With r²SCAN+rVV10, we obtain for monoclinic Rb3La2NpTe6 (space group C2/m, no. 12) a Np local moment of 3.86 μ_B.
With DFT-r2SCAN, we obtain for monoclinic La4Ag3In2 (space group C2/m, no. 12) (remark: metallic, and in good metals electrons carry most of the heat) a K/G of 2.76, a longitudinal speed of sound of 3.10 km s⁻¹, a shear sound velocity of 1.53 km s⁻¹, an average acoustic velocity of 1.72 km s⁻¹, a Debye temperature of 169 K and a κ_L,min of 0.37 W/m·K.
With r²SCAN+rVV10, we obtain for monoclinic SrBiCuTe3 (space group P21/m, no. 11) a main component V_zz of the EFG tensor at Sr of 1.68 ×10²¹ V/m², a quadrupole asymmetry parameter for strontium of 0.53, a Sr quadrupolar coupling magnitude of 12.4 MHz, a Sr NQR frequency ν_NQR (highest line) of 2.02 MHz, a main component V_zz of the EFG tensor at Bi of -14.0 ×10²¹ V/m² and a quadrupole asymmetry parameter for bismuth of 0.47.
Calculations on scheelite ScVO4 with DFT-r2SCAN yield a heat of formation of -3.11 eV per atom.
With DFT-r2SCAN, we obtain for tetragonal Cu2Si (space group I41/amd, no. 141) a heat of formation of 0.04 eV per atom.
Calculations on tetragonal Ti3Pd4As4 (space group I-42m, no. 121) with r²SCAN+SOC yield an electronic band gap at the r2SCAN+SOC level of 0.76 eV.
Calculations on monoclinic ScMgAu6 (space group C2/m, no. 12) with DFT-r2SCAN yield a NN Au–Au separation of 2.90 Å, a distance between the nearest magnesium and gold atoms of 2.90 Å and a distance between the nearest scandium and gold atoms of 2.90 Å.
With r²SCAN+U, we obtain for tetragonal CrZrVO6 (space group P42nm, no. 102) a mean Bader charge on chromium atoms of 1.94 e, a mean Bader charge on zirconium atoms of 2.69 e, a mean Bader charge on vanadium atoms of 2.41 e and a mean Bader charge on oxygen atoms of -1.17 e.
Calculations on NaCl-type GdP with DFT-r2SCAN yield a solar absorptance of an opaque sample of 63 %, a VLT (10 nm film) of 42 % and an average imaginary part of the interband relative permittivity (800–2500 nm) of 9.0.
With DFT-r2SCAN, we obtain for Rb2Na2CmO4 (space group C2/m) a conduction-band effective mass at 21° from the normal to the (001) plane of 2.4 m₀, an electron effective mass along [10−1] of 13 m₀ and an electron m* (∥ b) of 25 m₀.
With DFT-r2SCAN, we obtain for orthorhombic VCoNi (space group Cmcm, no. 63) a mean Bader charge on vanadium atoms of 1.05 e, a mean Bader charge on cobalt atoms of -0.59 e and a mean Bader charge on nickel atoms of -0.46 e.
Calculations on rhombohedral Li4Y3US8 (space group R-3m, no. 166) with DFT-r2SCAN yield a magnetization M of 0.19 μ_B/atom.
With r²SCAN+U, we obtain for trigonal KNaMoF6 (space group P-31c, no. 163) an average Bader volume of K of 20.7 Å^3, an average Bader volume of Na of 8.3 Å^3, an average Bader volume of Mo of 10.5 Å^3 and an average Bader volume of F of 17.7 Å^3.
With DFT-r2SCAN, we obtain for recoil-free γ-ray resonance absorption by ruthenium-99 in cubic VRuAs (space group F-43m, no. 216) a Ru isomer shift relative to Ru metal of -0.15 mm/s and a quadrupole coupling eQV_zz at the Ru site of 0.00 mm/s.
Calculations on tetragonal Ba2Pt3AuBi4 (space group P-4m2, no. 115) with r²SCAN+rVV10 yield a mean Bader charge on barium atoms of 1.32 e, a mean Bader charge on platinum atoms of -1.02 e, a mean Bader charge on gold atoms of -0.67 e and a mean Bader charge on bismuth atoms of 0.28 e.
Calculations on RbSrPdF6 (space group Imma) with DFT-HSE06 yield a computed smallest valence-to-conduction band separation at the same k-point of 3.33 eV.
With r²SCAN+U+rVV10, we obtain for monoclinic NaTlCuCl6 (space group C2, no. 5) a n(Tl 6s) per atom summed over filled states of 1.0, a mean energy of the filled thallium 6s states measured from the valence band edge of -5.93 eV, a n(Tl 6p) per atom summed over filled states of 1.3, a n(Cu 3d) per atom summed over filled states of 9.3, a mean energy of the filled copper 3d states measured from the valence band edge of -3.20 eV and a n(Cl 3p) per atom summed over filled states of 5.5.
With DFT-r2SCAN, we obtain for hexagonal La2Mn12P7 (space group P-6, no. 174) an atomic volume of 15.1 Å3/atom.
With r²SCAN+U+rVV10, we obtain for monoclinic MnInIBr2 (space group P21/m, no. 11) an In quadrupolar coupling magnitude of 51.9 MHz, an In NQR frequency ν_NQR (highest line) of 8.24 MHz, a main component V_zz of the EFG tensor at I of 17.2 ×10²¹ V/m², a quadrupole asymmetry parameter for iodine of 0.24, an I quadrupolar coupling magnitude of 287 MHz and an I NQR frequency ν_NQR (highest line) of 85.0 MHz.
Calculations on monoclinic SbAs3Se6 (space group P21/m, no. 11) with r²SCAN+rVV10 yield an elastic stiffness C46 of 8.8 GPa.
With r²SCAN+rVV10, we obtain for orthorhombic Sr3Pt4Sb4 (space group Immm, no. 71) a Sr 4d projected DOS at the Fermi level (states/eV per Sr atom) of 0.32, a Pt 5d projected DOS at the Fermi level (states/eV per Pt atom) of 0.36, a Sb 5s projected DOS at the Fermi level (states/eV per Sb atom) of 0.052 and a Sb 5p projected DOS at the Fermi level (states/eV per Sb atom) of 0.49.
With DFT-r2SCAN, we obtain for cubic CeCd11 (space group Pm-3m, no. 221) (remark: One compound that might be among its lowest competing phases, Ce2Cd17 (from the Materials Project, space group P6_3/mmc, with 38 atoms in its primitive cell), went uncalculated, so the energy above the hull may be too low) an E_hull of 0.0 meV atom⁻¹.
With r²SCAN+rVV10, we obtain for double perovskite Cs2NaYBr6 an elastic stiffness C11 of 43.5 GPa, an elastic stiffness C12 of 9.5 GPa and an elastic stiffness C44 of 9.2 GPa.
Calculations on orthorhombic K3Ti(O2)2F3 (space group Cmcm, no. 63) with DFT-r2SCAN yield a heat of formation of -2.46 eV per atom.
Calculations on Co5Ir (space group C2/m) with DFT-r2SCAN yield an Ir local moment of 0.84 μ_B.
With DFT-r2SCAN, we obtain for hexagonal SrRuO3 (space group P63/mmc, no. 194) a shear modulus of 51.7 GPa, an elastic modulus of 137 GPa, a Poisson's ratio (μ) of 0.33, a calculated density of 6.22 g/cm³, a bulk modulus B of 133 GPa and an elastic anisotropy (universal index) of 0.33. Measurements on SrRuO3 (Pnma) find a shear modulus of 60.1 GPa (sound velocities), a Young's modulus of 161 GPa (sound velocities), a Poisson's ratio of 0.343 (polycrystal, 97% dense, ultrasonic pulse-echo) and a bulk modulus of 171.5 GPa (polycrystal, speeds of sound). Measurements on SrRuO3 (orthorhombic, Pnma) find a density of 6.484 g/cm³.
With DFT-HSE06, we obtain for Au4Ga3Sb3 (space group P3m1) a computed band gap of 0.00 eV.
With r²SCAN+rVV10, we obtain for monoclinic ZnCl2 a heat of formation of -1.42 eV per atom. Experimentally, ZnCl2 (tetragonal) has a formation enthalpy of -415.1 kJ/mol (298 K).
With r²SCAN+rVV10, we obtain for cubic SnSe2 (space group Fd-3m, no. 227) a K/G of 1.59, a longitudinal speed of sound of 3.57 km s⁻¹, a shear sound velocity of 2.09 km s⁻¹, an average acoustic velocity of 2.32 km s⁻¹, a Debye temperature of 231 K and a κ_L,min of 0.48 W/m·K. As measured, SnSe2 (1T, CdI2-type, P-3m1) has a Debye temperature of 180 K (powder, calorimetric, low-temperature heat capacity).
With DFT-r2SCAN, we obtain for monoclinic HfIrZn11 (space group C2/m, no. 12) an interband part of Im ε(ω) at a photon energy of 0.5 eV of 97, an interband part of Im ε(ω) at a photon energy of 0.75 eV of 67, an interband part of Im ε(ω) at a photon energy of 1 eV of 47, an interband part of Im ε(ω) at a photon energy of 1.25 eV of 34, an interband part of Im ε(ω) at a photon energy of 1.5 eV of 28 and an interband part of Im ε(ω) at a photon energy of 2 eV of 19.
Calculations on K2CuCl2F2 (space group Cmce) with r²SCAN+SOC yield an orbital moment μ_L of Cu for spins parallel to the a axis of 0.043 μ_B and a Cu orbital moment for magnetization along the c axis of 0.049 μ_B.
With DFT-r2SCAN, we obtain for tetragonal Sc3Ru2Rh (space group P4/mmm, no. 123) a Fermi-level density of states of 0.52 per eV per atom.